Simulation summary

L12 Pt3Sn in Pm-3m
functional: PBE
V/N: 16.7 Å3/atom
experimental value: volume 16.00 Å³/atom (diffraction)

Al1 In1 P2 in No. 156, +0.8% biaxial strain in the (0001) plane
functional: PBEsol
cell length a: 4.031 Å
unit-cell edge length c: 6.559 Å
calculated density: 3.665 g/cm³
average nearest-neighbor distance ⟨dNN⟩: 2.419 Å
distance from indium to the closest atom in its first coordination shell: 2.509 Å
maximum distance from In to its first-shell neighbors: 2.552 Å